First-principles data

Task: estimate the PBEsol result for Pt2VTa5 (P-4m2) (in the ferromagnetic phase).
Answer: lattice parameter a 5.108 Å, c-axis length 5.032 Å, volumetric mass density 17.02 g/cm3 and mean nearest-neighbour distance 2.606 Å

Q: What does r2SCAN+D3(BJ) give for In3Se4 (R-3m)?
A: The lattice parameter a is 3.995 Å, the c-axis length is 38.28 Å, the volumetric mass density is 6.217 g/cm3, the mean nearest-neighbour distance is 2.724 Å, the shortest center-to-vertex distance in the In coordination polyhedron is 2.648 Å and the largest In–ligand distance in the first coordination shell is 2.826 Å.
When it is measured, a = 3.964, c = 39.59 Å (layered rhombohedral).

Task: estimate the PBEsol result for Ni2Pd2CoMn (P2/m).
Answer: lattice parameter a 4.399 Å, b-axis lattice constant 2.651 Å, c-axis length 6.327 Å, volumetric mass density 10.01 g/cm3, mean nearest-neighbour distance 2.523 Å and β (conventional cell) 93.14 deg

Task: estimate the r2SCAN result for BaMgAg2Al (I-4m2) (+0.5% uniaxial strain along [110]).
Answer: lattice parameter a 4.533 Å, c-axis length 12.17 Å, volumetric mass density 5.368 g/cm3, mean nearest-neighbour distance 2.899 Å, shortest center-to-vertex distance in the Ag coordination polyhedron 2.742 Å and largest Ag–ligand distance in the first coordination shell 3.000 Å

Task: estimate the r2SCAN result for Sr3B2O6 (R-3c).
Answer: lattice parameter a 9.075 Å, c-axis length 12.52 Å, volumetric mass density 4.244 g/cm3 and mean nearest-neighbour distance 1.693 Å
Experimentally, it has a = 9.043, c = 12.566 Å (diffraction).

Task: estimate the r2SCAN result for RhMnZr2 (Cmmm).
Answer: lattice parameter a 6.445 Å, b-axis lattice constant 12.83 Å, c-axis length 3.257 Å, volumetric mass density 8.395 g/cm3 and mean nearest-neighbour distance 2.773 Å

Task: estimate the PBEsol result for Ga2CuIr2CrTi2 (P-4m2).
Answer: lattice parameter a 4.257 Å, c-axis length 6.043 Å, volumetric mass density 11.15 g/cm3 and mean nearest-neighbour distance 2.600 Å

Task: estimate the r2SCAN result for ZrHf3O8 (I-42m) (under biaxial strain of -2% in the (001) plane).
Answer: lattice parameter a 4.966 Å, c-axis length 10.52 Å, volumetric mass density 9.659 g/cm3, mean nearest-neighbour distance 2.039 Å, shortest center-to-vertex distance in the Zr coordination polyhedron 2.051 Å and largest Zr–ligand distance in the first coordination shell 2.051 Å

Task: estimate the PBEsol result for Cu5Ni6Co (Immm).
Answer: lattice parameter a 3.508 Å, b-axis lattice constant 6.963 Å, c-axis length 10.55 Å, volumetric mass density 9.391 g/cm3 and mean nearest-neighbour distance 2.451 Å

Task: estimate the HSE06 result for Al2Ga2B3As7 (R3m) (under biaxial strain of +3% in the (0001) plane).
Answer: lattice parameter a 3.845 Å, c-axis length 64.46 Å, volumetric mass density 4.528 g/cm3, mean nearest-neighbour distance 2.248 Å, shortest center-to-vertex distance in the As coordination polyhedron 2.060 Å and largest As–ligand distance in the first coordination shell 2.464 Å

Task: estimate the r2SCAN+D3(BJ) result for SnHfS3Se (Cm) (under uniaxial strain of -2.4% in the [010] direction).
Answer: lattice parameter a 13.73 Å, b-axis lattice constant 3.579 Å, c-axis length 6.453 Å, volumetric mass density 5.591 g/cm3, mean nearest-neighbour distance 2.545 Å and shortest center-to-vertex distance in the Se coordination polyhedron 2.673 Å

Q: What does r2SCAN give for Sc2CuAgO4 (C2/m) (at 1.5 GPa)?
A: The lattice parameter a is 24.34 Å, the b-axis lattice constant is 3.208 Å, the c-axis length is 5.541 Å, the volumetric mass density is 5.119 g/cm3, the mean nearest-neighbour distance is 1.978 Å and the shortest center-to-vertex distance in the Cu coordination polyhedron is 1.857 Å.

Task: estimate the r2SCAN result for AlHf7C2N2 (Pmm2).
Answer: lattice parameter a 3.267 Å, b-axis lattice constant 7.585 Å, c-axis length 7.380 Å, volumetric mass density 12.06 g/cm3, mean nearest-neighbour distance 2.182 Å and shortest center-to-vertex distance in the Hf coordination polyhedron 2.177 Å

Q: What does r2SCAN give for NaCl-type HgTe (at a pressure of 1 GPa)?
A: The lattice parameter a is 6.061 Å, the volumetric mass density is 9.792 g/cm3, the mean nearest-neighbour distance is 3.030 Å, the shortest center-to-vertex distance in the Hg coordination polyhedron is 3.030 Å, the largest Hg–ligand distance in the first coordination shell is 3.030 Å and the volumetric strain is -1.790 %.
Measurements on HgTe (F-43m) at ambient pressure find a density of 8.2 g/cm³ (300 K).

Q: What does r2SCAN give for In5GaAlP7 (R3m) (-2.4% biaxial strain in the (0001) plane)?
A: The lattice parameter a is 3.987 Å, the c-axis length is 71.14 Å, the volumetric mass density is 4.515 g/cm3, the mean nearest-neighbour distance is 2.444 Å, the shortest center-to-vertex distance in the Al coordination polyhedron is 2.352 Å and the largest Al–ligand distance in the first coordination shell is 2.414 Å.

Q: What does r2SCAN give for PtCo2Ti3Si3 (Cm) (under uniaxial strain of +3% in the [001] direction)?
A: The lattice parameter a is 13.05 Å, the b-axis lattice constant is 3.820 Å, the c-axis length is 5.522 Å, the volumetric mass density is 6.667 g/cm3, the mean nearest-neighbour distance is 2.357 Å and the shortest center-to-vertex distance in the Pt coordination polyhedron is 2.453 Å.